Computed values

| Crystal | Symmetry | System | Functional | Remark | ω_max(Γ) [1/cm] | experiment |
|---|---|---|---|---|---|---|
| Pb₄HgSnTe₆ | P3̄m1 | - | MACE-MPA-0 (machine-learned potential) | without LO-TO splitting | 135 | - |
| CsCl-type cesium iodide | Pm3̄m | - | PBEsol | without LO-TO splitting | 59 | highest zone-centre phonon 63.7 cm⁻¹ (give or take 1.7) |
| B20 cobalt monogermanide | - | 15 GPa | r²SCAN | without LO-TO splitting | 335 | - |
| Ti4Cr2CN | P-3m1 | - | PET-OMat-S (machine-learned potential) | without LO-TO splitting | 596 | - |
| ScVC₂ | R3̄m | - | PET-OMat-S (machine-learned potential) | without LO-TO splitting | 679 | - |
| MoSeTe | P6̄m2 | - | rev-vdW-DF2 | without LO-TO splitting | 330 | - |
| tetragonal rutile tin dioxide | - | under biaxial strain of +0.8% in the (001) plane | PBEsol | without LO-TO splitting | 720 | unstrained SnO2 (rutile, P42/mnm): highest zone-centre phonon 782 cm⁻¹ (single crystal, B2g) |
| W2ZrN3 | P3m1 | - | PET-OMAD-S (machine-learned potential) | without LO-TO splitting | 678 | - |
| Al₂SeS | - | free-standing 2D crystal | LDA | without LO-TO splitting | 485 | - |
| Li₂H₆SeSO₁₀ | P1 | - | PBEsol | without LO-TO splitting | 3473 | - |
| Mg₂PtPb | P6₃/mmc | - | PET-OMat-S (machine-learned potential) | without LO-TO splitting | 286 | - |
| SnSi₄Ge₅ | I4̄ | - | LDA | without LO-TO splitting | 406 | - |
| Pt₂ZnAg | P4/mmm | under biaxial strain of -2% in the (001) plane | PBEsol | without LO-TO splitting | 211 | - |
| TaNbWC₃ | I4mm | - | PET-OMat-S (machine-learned potential) | without LO-TO splitting | 642 | - |
| In₂Ga₃P₅ | R3m | - | PET-OMat-S (machine-learned potential) | without LO-TO splitting | 362 | - |
| Hg2STe | P63mc | - | PBEsol | without LO-TO splitting | 253 | - |
| bismuth telluroiodide (BiTeI) | - | free-standing 2D crystal, under an in-plane biaxial strain of +1% | MACE-MPA-0 (machine-learned potential) | without LO-TO splitting | 150 | - |
| In₃AlO₆ | R3 | - | MACE-MPA-0 (machine-learned potential) | without LO-TO splitting | 607 | - |
| NaNO2 | Imm2 | -0.8% uniaxial strain along [001] | BLYP+D3(BJ) | without LO-TO splitting | 1266 | unstrained NaNO2 (ferroelectric, Imm2): highest zone-centre phonon 1320 cm⁻¹ (298 K, nu1 internal mode, A1; only TO frequencies listed) |
| CdCl2-type nickel(II) chloride | - | under biaxial strain of -3% in the (0001) plane | PET-OMat-S+D3(BJ) (machine-learned potential) | without LO-TO splitting | 280 | - |
| ScSbSe2Te | - | sheet | PBEsol | without LO-TO splitting | 262 | - |
| ZrSe2 | P-3m1 | - | LDA | without LO-TO splitting | 256 | - |
| Ge₂Si | I4̄m2 | under biaxial strain of +2% in the (001) plane | r²SCAN | without LO-TO splitting | 397 | - |
| Ba₂CaTi₃O₉ | Amm2 | - | rigid-ion Morse (force field) | doubtful; without LO-TO splitting | 734 | - |
| CsCl-type ruthenium monosilicide | Pm3̄m | - | PET-MAD-S 1.6 (machine-learned potential) | without LO-TO splitting | 247 | - |
| GaAl2P3 | P3m1 | - | LDA | without LO-TO splitting | 448 | - |
| boron nitride (BN) | Fmm2 | (010) biaxial strain, ε∥ = +1.5%, ε⊥ = 0 | rev-vdW-DF2 | without LO-TO splitting | 1261 | unstrained BN (hexagonal, AA' stacking, P63/mmc): highest zone-centre phonon 1367 cm⁻¹ (infrared spectroscopy) |
| InGa₂P₃ | I4̄m2 | - | r2SCAN+D3(BJ) | without LO-TO splitting | 370 | - |
| β-germanium nitride | P6₃/m | - | LDA | without LO-TO splitting | 913 | Ge3N4 (Fd-3m): highest zone-centre phonon 854 cm⁻¹ (polycrystal, Raman) |
| Li₃VNi₃O₈ | R3̄m | - | PET-OMat-S (machine-learned potential) | without LO-TO splitting | 652 | - |
| Mn₆AlGe | P4/mmm | - | PET-OMat-S (machine-learned potential) | not the ground state; doubtful: it relaxed to a cell whose proportions differ from the given one's by over 8%; without LO-TO splitting | 368 | - |
| tantala (Ta₂O₅) | Cmmm | under biaxial strain of -1.6% in the (001) plane | PET-OMAD-S (machine-learned potential) | without LO-TO splitting | 903 | - |